First-principles data

* hexagonal rubidium mercury selenide Rb6HgSe4 (#186): r2SCAN+rVV10 highest piezoelectric coupling k² for thickness-longitudinal vibration 10.6 %, largest d33 over all crystal orientations 42.5 pC/N, maximum longitudinal piezoelectric constant e33 0.41 C m⁻², maximum e31,f 0.45 C m⁻², g33,max 466.2 mV m/N, maximum energy harvesting figure of merit e31,f²/ε 2.7 GPa
* monoclinic lithium cobalt molybdenum oxide LiCo3MoO5 (#15): r2SCAN+U ΔEf -1.55 eV atom⁻¹
* rhombohedral ZnBeSi2O6 (#148): r2SCAN+rVV10 lowest zone-center optical phonon frequency 69 1/cm, max. Gamma-point phonon frequency (incl. LO/TO splitting) 1151 1/cm
* RbAuF4 (I4/mcm): hybrid DFT (HSE06) computed minimum direct energy gap 4.74 eV
* Na2AgBiBr6 (R3): r2SCAN+rVV10, for one domain at 0 K absolute value of the piezoelectric charge constant d33 along the c axis 0.5 pC/N
* cubic potassium strontium uranium oxide K4SrU3O12 (#229): r2SCAN+rVV10 atomic volume 16.3 Å³ per atom [measured: volume = 16.23 Å³/atom (diffraction)]
* tetragonal Na-Mg-In compound NaMg3In4 (#123): DFT (r2SCAN) atomic volume 23.5 Å³ per atom
* monoclinic TaOI2 (#12): rev-vdW-DF2 atomic volume 27.0 Å³ per atom [measured: volume = 26.61 Å³/atom (293 K, diffraction)]
* hexagonal RbOs2O8I (#194): r2SCAN+rVV10 ρ_calc 3.96 g cm⁻³, atomisation energy per atom 4.58 eV atom⁻¹
* orthorhombic Hg(OH)F (#19): r2SCAN+D4 atomic volume 12.6 Å³ per atom [measured: volume = 12.59 Å³/atom (diffraction)]
* monoclinic titanium tungsten nickel boride TiW2NiB3 (#12): r2SCAN+rVV10 ΔEf -0.63 eV atom⁻¹
* Na4Sn3F10 (C2/c): DFT (r2SCAN) net magnetic moment μ 0.00 Bohr magnetons per atom
* tetragonal thorium nickel silicide ThNi2Si2 (#139): DFT (r2SCAN) hyperbolic bandwidth 0.00 eV, CIELAB chroma 3, L* 75, CIE a* -2, CIELAB b* 2, lowest plasma energy Ep over electric-field directions 4.21 eV
* hexagonal Y-Ag-Hg compound Y3Ag2Hg3 (#189): r2SCAN+rVV10 spin polarization P of the electric current (P < 0 for minority spin) 0.0 %, r.m.s. velocity on the Fermi surface 5.11 10⁵ m/s, smallest principal plasma frequency 4.01 eV, resistivity–mean free path product 12.2 10⁻¹⁶ Ω m², ρλ along the best axis 7.4 10⁻¹⁶ Ω m², ρλ figure of merit along the least favorable axis 18.0 10⁻¹⁶ Ω m²
* SrRu2P2 (I4/mmm): DFT (PBEsol) ρph(300 K) along the most conductive axis 21.29 uOhm cm, electrical resistivity anisotropy ratio (max/min) 1.20, phonon-limited electrical resistivity at 77 K from the Ziman formula 3.73 uOhm cm, temperature coefficient of resistivity (TCR) due to electron-phonon scattering at 300 K 0.38 % per K, Drude scattering time τ at 300 K 13.7 fs, ħω_p (PBEsol) 3.86 eV
* tetragonal BaCuSF (#129): DFT (r2SCAN) atomic volume 19.0 Å³ per atom
* Cs2AgGeCl5 (Ima2): DFT (r2SCAN) ion-clamped dielectric constant (r²SCAN) 3.07
* rhombohedral Ca2LuAsO6 (#148): DFT (r2SCAN) net magnetic moment μ 0.00 Bohr magnetons per atom
* tetragonal strontium calcium aluminum selenide SrCaAl4Se8 (#89): G₀W₀@r2SCAN computed target G0W0 bandgap for the scissors-shifted spectrum 4.71 eV, computed Eg (G0W0) 4.71 eV
* TcRhSb2 (Pmn21): r2SCAN+rVV10 atomic volume 18.5 Å³ per atom
* CaInSbTe (P3m1): HSE06, on the structure from r2SCAN+rVV10, of the electrons alone, at long wavelengths optical birefringence from the HSE06 hybrid functional 0.164, n (HSE06) 3.110
* orthorhombic Li-Ba-Au compound Li6Ba2Au (#63): r2SCAN+rVV10 atomic volume 27.9 Å³ per atom
* cubic La-Sc-Ir compound LaScIr2 (#225): DFT (r2SCAN) ΔEf -0.67 eV atom⁻¹
* tetragonal strontium platinum antimonide SrPt3Sb (#99): DFT (r2SCAN) net magnetic moment μ 0.00 Bohr magnetons per atom
* rhombohedral K2Ag3BH4 (#146): r2SCAN+rVV10 ΔEf -0.21 eV atom⁻¹
* monoclinic Te2Se (#5): r2SCAN with independent particles and G0W0's gap, where absorption reaches 1 per μm (remark: by direct transitions alone, 0.08 eV above the indirect gap) absorption onset (α = 1 μm⁻¹) 0.91 eV
* tetragonal bismuth platinum oxide BiPt2O4 (#88): DFT (r2SCAN) atomic volume 12.8 Å³ per atom
* orthorhombic Ti-Sn compound Ti2Sn (#62), no spin: DFT (r2SCAN) atomic volume 18.3 Å³ per atom [measured: Ti2Sn (P63/mmc): volume = 17.81 Å³/atom (diffraction)]
* cubic Mg-Pt-Al compound MgPtAl (#216): DFT (r2SCAN) ρ_calc 7.39 g cm⁻³, formation energy ΔEcp relative to the most competing phases 141 meV/atom, atomisation energy per atom 4.44 eV atom⁻¹, density of states at the Fermi energy 0.43 per eV per atom
* ZnGa2TiN4 (I-42m): DFT (r2SCAN) ΔEf -0.82 eV atom⁻¹
* monoclinic Li3YBi2Se2S4 (#12): G₀W₀@r2SCAN (with r2SCAN's spin-orbit coupling added) computed direct bandgap Eg,dir (G0W0 with SOC) 2.23 eV, computed difference between the direct and fundamental band gaps (G0W0+SOC) 0.13 eV
* alpha-GeTe, start: r²SCAN: GW (G₀W₀@r2SCAN) computed band gap Eg 0.76 eV [measured: band gap = 0.6 eV (distorted rock salt)]